Calculated properties

When MoAl2 (phase not stated) is measured, the band gap is 0 eV (metallic, no gap). Calculations on MoAl₂ (Pmmn, orthorhombic) with r2SCAN+rVV10 yield a calculated band gap of 0.0 eV.

Calculations on LiZrPdGa (I4̄m2, tetragonal) with GW (G0W0 from PBEsol) yield a calculated band gap of 1.1 eV.

As measured, unstrained Ba3Lu4O9 (R3) has a band gap of 5.64 eV (powder, diffuse reflectance). With HSE, we obtain for Ba₃Lu₄O₉ (R3, rhombohedral) (+0.75% uniaxial strain along [1-100]) a calculated band gap of 5.0 eV.

With PBEsol+D3(BJ), we obtain for CdAlSbSe (R3m) (-2% biaxial strain in the (0001) plane) a calculated band gap of 0.4 eV.